First-principles data

| compound | space group | case | functional | remark | result | measured |
|---|---|---|---|---|---|---|
| MgGeO3 (magnesium metagermanate) | No. 99 | - | GW (G0W0 from PBE) | - | computed band gap 3.33 eV | MgGeO3 (Pbca): optical gap = 5.68 eV (polycrystal, 295 K, diffuse reflectance) |
| CrMnPt2Cd2 | No. 6 | - | PET-OMat-S (machine-learned potential) | - | GH 15.63 GPa; modulus of elasticity (Hill average) 44.73 GPa; νH 0.431; longitudinal acoustic velocity (polycrystalline average) 3.696 km s⁻¹; S-wave velocity of the polycrystalline material 1.289 km s⁻¹; θD^el 157.5 K | - |
| FeZn13 | C2/m | +2% biaxial strain in the (001) plane | DFT (PBE) | - | net magnetization 0.04 μ_B/atom | - |
| PbCdO2 | No. 51 | - | DFT-LDA | doubtful | DOS near EF (about ±0.2 eV) 0.075 states/eV per atom | - |